How well do first-principles methods describe C20H12F6O4 (P-1)?

Volume: calculated: r2SCAN+rVV10 9.76 Å³/atom | lab: 10.50 Å³/atom (203 K, diffraction)